Simulation summary

| crystal | symmetry | system | functional | remark | result | experiment |
|---|---|---|---|---|---|---|
| CsK2InCl6 | R3 | neutral K-on-Cs antisite, 40-atom cell | r²SCAN+rVV10 | - | computed largest spacing between adjacent energy levels near the Fermi level 4.286 eV; computed energy separation between the highest filled and lowest empty states 4.286 eV | - |
| PtS₂ | - | Fe substituting for Pt (Fe(Pt)) in a sheet, Fe doping level: 25% | HSEsol | doubtful: the cells may be in different spin or electronic states, so their differences needn't come from the stated change | computed largest spacing between adjacent energy levels near the Fermi level 0.216 eV; computed energy separation between the highest filled and lowest empty states 0.000 eV | - |
| BaGa₂B₂O₇ | Cmcm | In substituting for Ga (In(Ga)), 1-in-4 replacement | evGW0@r²SCAN | - | computed largest spacing between adjacent energy levels near the Fermi level 6.356 eV; computed energy separation between the highest filled and lowest empty states 6.356 eV | - |
| LaAlO3 | I4/mcm | Ba substituting for La, 25% Ba | HSE06 hybrid DFT | - | computed largest spacing between adjacent energy levels near the Fermi level 5.165 eV; computed energy separation between the highest filled and lowest empty states 0.000 eV | undoped LaAlO3 (phase not stated): band gap 5.8 eV |
| triclinic BiNbO₄ | - | Si substituting for O (Si(O)) (site 6 of 8), 1-in-16 replacement | r²SCANh | - | computed largest spacing between adjacent energy levels near the Fermi level 1.559 eV; computed energy separation between the highest filled and lowest empty states 1.559 eV | BiNbO4 (P-1): optical gap 3.36 eV (at an unstated temperature, by diffuse reflectance, on a polycrystal) |
| ordered WSe₁.₅Te₀.₅ | P1 | S substituting for Se (S(Se)) (site 5 of 6), 1-in-12 replacement | HSE06+D3(BJ) | - | computed largest spacing between adjacent energy levels near the Fermi level 1.104 eV; computed energy separation between the highest filled and lowest empty states 1.104 eV | - |
| wurtzite CdS | - | Sn substituting for Cd (Sn(Cd)), 1-in-24 replacement | DFT (PBEsol) | doubtful | computed largest spacing between adjacent energy levels near the Fermi level 0.568 eV | undoped CdS (P63mc): band gap 2.41 eV |
| ferroelectric LiNbO3 | R3c | neutral Li-on-Nb antisite, 40-atom cell | r2SCAN meta-GGA | - | computed largest spacing between adjacent energy levels near the Fermi level 1.934 eV; computed energy separation between the highest filled and lowest empty states 0.000 eV | undoped LiNbO3 (R3c): optical gap 3.8 eV (single crystal, onset of fundamental absorption, approximate) |
| Cs₂SeF₂Cl₄ | I4/mmm | neutral Se-site vacancy (V(Se)), supercell size: 36 atoms | r²SCAN50 | - | computed largest spacing between adjacent energy levels near the Fermi level 3.226 eV; computed energy separation between the highest filled and lowest empty states 1.498 eV; total spin magnetic moment of the cell 4 μ_B; highest spin magnetic moment among all atomic sites 0.811 μ_B | - |
| Y₂Sc₂GaN₅ | R3m | neutral native N interstitial (Nᵢ), supercell size: 30 atoms | HSE06 hybrid DFT | - | computed largest spacing between adjacent energy levels near the Fermi level 0.521 eV; computed energy separation between the highest filled and lowest empty states 0.000 eV | - |
| In₇GaSe₆S₂ | Pm | neutral In-site vacancy (V(In)) (site 4 of 7), supercell size: 32 atoms | r²SCAN+D3(BJ) | - | computed largest spacing between adjacent energy levels near the Fermi level 1.073 eV; computed energy separation between the highest filled and lowest empty states 0.000 eV | - |
| Ga6AlP2As5 | Cm | Sb substituting for P (next to 1 Al and 3 Ga), 1 in 6 | r2SCAN meta-GGA | - | computed largest spacing between adjacent energy levels near the Fermi level 1.387 eV; computed energy separation between the highest filled and lowest empty states 1.387 eV | - |
| CdHg₂SeTe₂ | C2 | Al substituting for Cd (Al(Cd)), 1-in-4 replacement | HSE06 hybrid DFT | - | computed largest spacing between adjacent energy levels near the Fermi level 0.787 eV; computed energy separation between the highest filled and lowest empty states 0.000 eV | - |
| Zn₂PN₃ | Cmc2₁ | Sn substituting for P (Sn(P)), 1-in-6 replacement | HSE06 hybrid DFT | doubtful: a missing or small moment may come from starting with too little spin, or none | computed largest spacing between adjacent energy levels near the Fermi level 3.522 eV; computed energy separation between the highest filled and lowest empty states 0.000 eV | undoped Zn2PN3 (Cmc21): band gap 3.8 eV (powder, 295 K, diffuse reflectance) |
| In2Ga2Al3N7 | Cm | B substituting for Al (site 3 of 3), 1 in 6 | HSE06 hybrid DFT | - | computed largest spacing between adjacent energy levels near the Fermi level 2.652 eV; computed energy separation between the highest filled and lowest empty states 2.652 eV | - |
| rutile GeO2 | P42/mnm | Ta substituting for Ge, 1 in 8 | DFT (PBEsol) | doubtful: the moment doesn't fit the electron count, so bands are partly filled on this k-mesh | computed largest spacing between adjacent energy levels near the Fermi level 1.599 eV; computed energy separation between the highest filled and lowest empty states 0.000 eV | undoped GeO2 (rutile, P42/mnm): band gap 4.6 eV (single crystal, spectroscopic ellipsometry) |
| Na₂BeGeAs₂ | P3m1 | neutral As-site vacancy (V(As)) (next to 3 Ge), supercell size: 54 atoms | r²SCAN+rVV10 | - | computed largest spacing between adjacent energy levels near the Fermi level 0.333 eV; computed energy separation between the highest filled and lowest empty states 0.000 eV | - |
| RbCN₅O₂ | P1 | - | HSE06 hybrid DFT | - | computed largest spacing between adjacent energy levels near the Fermi level 4.292 eV; computed energy separation between the highest filled and lowest empty states 4.292 eV | - |
| Ag₂HgGeS₃Te | Cm | Bi substituting for Te (Bi(Te)), 1-in-4 replacement | HISS | - | computed largest spacing between adjacent energy levels near the Fermi level 0.942 eV; computed energy separation between the highest filled and lowest empty states 0.942 eV; total spin magnetic moment of the cell 1 μ_B; highest spin magnetic moment among all atomic sites 0.303 μ_B | - |
| In₂Ga₂S₃Se | R3m | neutral Se-site vacancy (V(Se)), supercell size: 32 atoms | r²SCANh | - | computed largest spacing between adjacent energy levels near the Fermi level 1.093 eV; computed energy separation between the highest filled and lowest empty states 1.093 eV | - |
| NaH₂S₂O₄ | C2 | Se substituting for O (Se(O)) (site 3 of 4), Se doping level: 6.25% | r2SCAN meta-GGA | doubtful: the cell isn't fully relaxed | computed largest spacing between adjacent energy levels near the Fermi level 3.406 eV; computed energy separation between the highest filled and lowest empty states 3.406 eV | - |
| scheelite-type BaWO₄ | I4₁/a | Cs substituting for Ba (Cs(Ba)), 1-in-4 replacement | DFT-LDA | - | computed largest spacing between adjacent energy levels near the Fermi level 4.558 eV; computed energy separation between the highest filled and lowest empty states 0.000 eV | - |
| CdHgZnTe₃ | P3m1 | neutral Te-site vacancy (V(Te)) (site 1 of 6), supercell size: 36 atoms | HSE06 hybrid DFT | - | computed largest spacing between adjacent energy levels near the Fermi level 0.686 eV; computed energy separation between the highest filled and lowest empty states 0.686 eV | - |
| Sc₂CdSe₄ | I4₁/amd | - | HISS | - | computed largest spacing between adjacent energy levels near the Fermi level 1.802 eV; computed energy separation between the highest filled and lowest empty states 1.802 eV | - |